compound; symmetry; theory; remark; result; measured
jamesonite (Pb4FeSb6S14); -; DFT-LDA; of the electrons alone, at long wavelengths; "RI 4.69; n_max − n_min 0.944"; -
VMoO5; P4/n; GGA-PBE; -; volume per atom 15.2 Å^3/atom; volume 13.30 Å³/atom (diffraction)
CeS; Fm-3m; r²SCAN+D3; -; ΔHf -2.35 eV/atom; formation enthalpy -459.4 kJ/mol (298 K)
A15 Cr3Ir; -; r²SCAN+D4; in its own antiferromagnetic order; net magnetization 0.00 μB per atom; -
orthorhombic Ag8SiS6; -; HSEsol; -; volume per atom 19.2 Å^3/atom; volume 19.59 Å³/atom (diffraction)
HgIn2S4; Fd-3m; AM05; -; volume per atom 23.1 Å^3/atom; volume 22.57 Å³/atom (diffraction)
η-TiNi3; P63/mmc; optB88-vdW; -; volume per atom 11.7 Å^3/atom; volume 11.67 Å³/atom (diffraction)
alpha-TiPt; -; HSE; -; "cell length a 4.590 Å; unit-cell parameter b 2.757 Å; cell length c 4.856 Å"; a = 4.592, b = 2.761, c = 4.838 Å (powder, on the paper's own axes)